Simulation summary

| Crystal | Space group | System | Theory | Result | observed |
|---|---|---|---|---|---|
| Co2NaO6Sb | #43 | NSP calculation | r2SCAN+U | volume 11 Å³/atom | - |
| LiO4SbZn | #74 | - | HSE06 | calculated least direct gap 3.51 eV | - |
| Fe3IrTi4 | #229 | - | r2SCAN | calculated band gap 0.0 eV | - |
| Bi4PtRh | #12 | NSP calculation | r2SCAN | volume 26 Å³/atom | - |
| CsFe2O4 | #2 | - | r2SCAN+U | energy above competing phases 66 meV/atom | - |
| MnSO4 | I-4 | - | PBEsol+U+V | d share of the valence-band top by PBEsol+U+V 10 %; mean U by linear response 7.31 eV; mean V to the ligands by linear response 1.50 eV | - |
| K2ScSe4Y | #166 | - | r2SCAN+rVV10 | formation energy -2.0 eV/atom | - |
| Cs3KFeSe3 | P31c | - | r2SCAN+rVV10 | density 4.02 g/cm³; cohesive energy 3.17 eV/atom | - |
| H7HfMn | #160 | - | PBE | volume 7 Å³/atom | - |
| BC2N | Pmm2 | - | r2SCANh | net magnetic moment 0.0 μB/atom | - |
| tolovkite (IrSSb) | #198 | - | r2SCAN+rVV10 | net magnetic moment 0.0 μB/atom | - |
| MgMnCl4 | P2/m | double counting: following, kelvin: 600 | PBEsol+DMFT at 600 K | magnetic ions' share of the states at the poorer edge of the gap by DMFT, taken as 0 if there is no gap or a wide band sets it 48 %; mean lasting moment of the Mn atoms by DMFT 4.9 μB | - |
| BrInLa2Se4 | #12 | - | r2SCAN+rVV10 | net magnetic moment 0.0 μB/atom | - |
| CoF3K | #123 | - | PBE | largest atomic moment 2.49 μB; magnetisation 0.00 T; size of the spin polarisation at Fermi level 0.0 % | ordered moment 3.33 μB (powder, for Co, neutron diffraction) |
| Na2Nb4O19Se4 | #2 | - | r2SCAN+rVV10 | bulk modulus 67 GPa | - |
| α-Sr2CrO4 | I4/mmm | - | r2SCAN | formation energy -2.8 eV/atom | - |
| C3Li2Mg3N12 | #12 | - | r2SCAN+rVV10 | volume 11 Å³/atom | - |
| F3HgPb | #139 | - | r2SCAN+rVV10 | density 9.32 g/cm³; energy above competing phases 52 meV/atom; cohesive energy 3.35 eV/atom | - |
| nickeline (AsNi) | #194 | - | PBE | formation energy -0.3 eV/atom | formation enthalpy -72 kJ/mol (hexagonal, 298 K) |
| Hf9Os7Hg2Sb2 | P4mm | - | r2SCAN+rVV10 | volume 19 Å³/atom | - |
| Rb4RaPu3O12 | Cm | - | r2SCAN+rVV10 | calculated least direct gap 0.80 eV | - |
| Al3Fe | #136 | compare: mixture | PBEsol against the same mixture | energy in PBEsol above the mixture of its competing phases -13 meV per atom | - |
| Li7ONTe | Ima2 | - | r2SCAN | formation energy -1.1 eV/atom | - |
| BeGdSi | #109 | - | r2SCAN | volume 18 Å³/atom | - |